Formula; Symmetry; System; lab value; Functional; Remark; Result
tetragonal TaAg₂LiSe₄; I4̄; -; -; PET-MAD-S 1.6 (machine-learned potential); without LO-TO splitting; highest Γ-point phonon frequency 299 cm-1
Sr2CuMn3P4; P-4m2; -; -; WC; -; "DOS within ~0.2 eV of EF 0.838 states/eV per atom; electron spin polarization in an energy window around EF -67.47 %; max. atomic spin moment ms 3.902 μ_B"
rhombohedral Sn₃HfS₇Se; R3m; -2.4% biaxial strain parallel to (0001); -; HSE06 hybrid DFT; -; volume 23.0 Å^3/atom
Ru2SiGe; P21; -; -; GGA-PBEsol; -; "density ρ 9.317 g cm⁻³; mean nearest-neighbor separation 2.410 Å; lattice constant a 4.754 Å; b 4.762 Å; c-axis length 4.769 Å; lattice angle β of the conventional cell 90.95 deg"
tetragonal NbZrGe; P4/nmm; -; -; GGA-PBEsol; -; DOS within ~0.2 eV of EF 0.412 states/eV per atom
orthorhombic Mo₃TaTe₈; Imm2; -; -; PET-MAD-S 1.6 (machine-learned potential); doubtful: it includes the strain energy of another functional's geometry; formation energy per atom -0.34 eV atom⁻¹
monoclinic Be₄NaAs₂P; C2/m; -; -; GGA-PBEsol; doubtful: it relaxed to a cell whose proportions differ from the given one's by over 8%; formation energy per atom -0.24 eV atom⁻¹
CO2; Pbcn; at 4 GPa; CO2 (alpha-CO2 (cubic), Pa-3): highest zone-centre phonon = 2344 cm⁻¹ (film, 65 K, infrared transmission spectroscopy); rVV10; without LO-TO splitting; highest Γ-point phonon frequency 2327 cm-1
orthorhombic V₂NbSi; Ama2; +0.5% biaxial strain parallel to (100); -; r2SCAN meta-GGA; -; volume 14.2 Å^3/atom
tetragonal Bi₂Mg₄O; I4/mmm; -; -; HSE06 hybrid DFT; -; calculated minimum direct band gap 1.089 eV
orthorhombic CoTiGeSi; Pmn2₁; -; -; MACE-MPA-0 (machine-learned potential); -; formation energy per atom -0.39 eV atom⁻¹
cubic ReRb₂Cl₆; Fm3̄m; -; -; SCAN; -; net magnetization 0.33 Bohr magnetons per atom
tetragonal AgPt₆Zr; P4/mmm; -; -; MS-PBEl; -; formation energy per atom -0.56 eV atom⁻¹
rhombohedral Al₄CoRh₂Ir; R3̄m; -; -; MACE-MPA-0 (machine-learned potential); -; formation energy per atom -0.92 eV atom⁻¹
rhombohedral In₂MgS₄; R3̄m; -; In2MgS4 (Fd-3m): volume = 21.80 Å³/atom (diffraction); HSE06+D3; -; volume 23.9 Å^3/atom
monoclinic InB₃NP₃; Pm; at a pressure of 9 GPa; -; r2SCAN meta-GGA; -; "lattice constant a 5.477 Å; b 2.624 Å; c-axis length 7.275 Å; density ρ 4.271 g cm⁻³; mean nearest-neighbor separation 1.852 Å; shortest N–neighbor distance in the first coordination shell 1.479 Å"